PBEsol predicts that AsTe (Fm-3m) (remark: doubtful) has a D(E) averaged from about 0.2 eV below to about 0.2 eV above EF of 0.576 states/eV per atom and a mean carrier speed at the Fermi energy of 14.31 10⁵ m/s. PBEsol predicts that HfSn3O8 (Pm) (on the lattice of HfTi3O8) has a mean NN distance of 1.966 angstrom and a mean distance between the tin site and the 5 closest atoms of 2.015 angstrom. r2SCAN gives high-temperature clinoenstatite (MgSiO3) (C2/c) (+1% biaxial strain in the (010) plane) (remark: doubtful) an orientationally averaged effective hole mass (harmonic average) of 2.829 m0. PBE predicts that Fe3CoNi2B6 (iron cobalt nickel boride) (Amm2) has a formation energy per atom of -0.34 eV atom⁻¹. PBEsol predicts that Zr5TiN6 (zirconium titanium nitride) (C2/m) (+4.5% [001] uniaxial strain) has a distance from nitrogen to the furthest atom in its first coordination sphere of 2.360 angstrom and an average transverse strain of -1.137 %. r2SCAN+D3(BJ) predicts that 1T'-tantalum ditelluride (-0.5% equibiaxial strain in (001)) has a unit-cell parameter a of 14.73 angstrom, a b-axis length of 3.643 angstrom, a unit-cell edge length c of 9.455 angstrom, a ρ_calc of 9.180 g/cm³, a mean NN distance of 2.733 angstrom and a shortest bond length from Ta to its first coordination sphere of 2.662 angstrom. In the lab, TaTe2 (C2/m) shows a = 14.76, b = 3.63, c = 9.32 Å (X-ray diffraction at room temperature, on the paper's own axes). In the lab, unstrained TaTe2 (C2/m) shows a density of 9.4 g/cm³. PBEsol predicts that a freestanding sheet of Sn2CrWTe6 (tin chromium tungsten telluride) (using the Ge2CrWTe6 cell parameters) has a net spin moment of 0.26 Bohr magnetons per atom. PBE predicts that SnWO5 (tin tungsten oxide) (I4mm) (at a pressure of 12 GPa) (remark: doubtful) has an electron effective mass m* of 1.17 m0. PET-OMat-S (machine-learned potential) gives ZrWTe8 (zirconium tungsten telluride) (P422) an elastic modulus C44 of 9.86 GPa. PBEsol predicts that ScTe (Fm-3m) (remark: without LO-TO splitting) has a highest phonon wavenumber at q = 0 (without LO–TO splitting) of 211 1/cm. PBE+D3 gives a freestanding sheet of gold(I) chloride (under an in-plane biaxial strain of +1%) an electron effective mass m* of 2.57 m0. r2SCAN+D4 gives NaCu3O2 (sodium copper oxide) (R-3m) an orientationally averaged effective hole mass (harmonic average) of 0.806 m0. PBE predicts that the Li-Rh-In compound LiRhIn2 (Fm-3m) has an elastic modulus C44 of 63.14 GPa, a Poisson's ratio (Hill) of 0.319, an aggregate compressional wave velocity VP of 4.159 km s⁻¹, a transverse sound velocity vt of the polycrystalline aggregate of 2.144 km s⁻¹ and a θD from elastic constants of 276.4 K. PBE predicts that simple cubic tin has a ρ_calc of 6.726 g/cm³, a mean NN distance of 3.083 angstrom, a unit-cell parameter a of 3.083 angstrom and a mean distance between the tin site and the 6 closest atoms of 3.083 angstrom. In the lab, Sn (phase not stated) shows a density of 7.3 g/cm³ (293 K, higher of two allotrope values). HSE06@PBE gives Si4SSe7 (C2) a theoretical band gap of 3.44 eV. PBEsol predicts that TiTaGe2 (titanium tantalum germanide) (Pmm2) has a V/N of 16.1 Å³/atom. SevenNet-0 (machine-learned potential) gives MnSiO4 (Cmmm) a V/N of 8.9 Å³/atom. r2SCAN predicts that a freestanding sheet of PtSSe (remark: doubtful) has an electron affinity of 4.86 eV. PBE gives TaNbCN (P3m1) (-0.5% uniaxial strain along [1-100]) an average transverse strain of 0.112 %. PBE gives Ge4Si3Ta (Amm2) a theoretical band gap of 0.00 eV. PBEsol gives gold (Im-3m) a D(E) averaged from about 0.2 eV below to about 0.2 eV above EF of 0.281 states/eV per atom, a mean carrier speed at the Fermi energy of 14.07 10⁵ m/s and a ΔE vs. FCC of 19.37 meV per atom. PET-OMAD-S (machine-learned potential) gives Ta3CN2 (C2/m) (-0.5% uniaxial strain along [100]) a V/N of 10.7 Å³/atom. PET-OMat-S (machine-learned potential) gives CdMnS2 (Cm) a V/N of 24.0 Å³/atom. HSE06 gives CuAlCl4 (P2/m) (+2.4% uniaxial strain along [100], other dimensions held) a theoretical band gap of 3.57 eV. Experimentally, unstrained CuAlCl4 (P-42c) has an optical gap of 4.3 eV (powder, diffuse reflectance edge). PBEsol predicts that copper selenate (Cmcm) (-1.5% [100] uniaxial strain) has a unit-cell parameter a of 5.413 angstrom, a b-axis length of 8.096 angstrom, a unit-cell edge length c of 6.517 angstrom, a ρ_calc of 4.803 g/cm³, a mean NN distance of 1.721 angstrom and a shortest bond length from O to its first coordination sphere of 1.659 angstrom. GW (G0W0@PBE) gives SiO2 (I41/amd) (at 1.5 GPa) a theoretical band gap of 8.71 eV. As measured, SiO2 (phase not stated) at ambient pressure has a band gap of 9.0 eV (indirect). PBE+D3(BJ) predicts that Al2SSe (P-6m2) has a V/N of 22.9 Å³/atom. PBE predicts that a freestanding sheet of CdZnCl4 (cadmium zinc chloride) (under an in-plane biaxial strain of +3.6%) has an electron effective mass m* of 0.46 m0. PBEsol predicts that SnTi2O6 (tin titanium oxide) (C2) has a theoretical smallest valence-to-conduction band gap at the same k-point of 3.669 eV. PBE+U predicts that CdGeMnO5 (C2/c) has a V/N of 12.0 Å³/atom. rev-vdW-DF2 predicts that InSc3O6 (indium scandium oxide) (Pm) (at a pressure of 2 GPa) (remark: doubtful) has an orientationally averaged effective hole mass (harmonic average) of 1.337 m0. PBEsol predicts that Zr2CuSe4 (zirconium copper selenide) (Fd-3m) has a formation energy per atom of -1.12 eV atom⁻¹.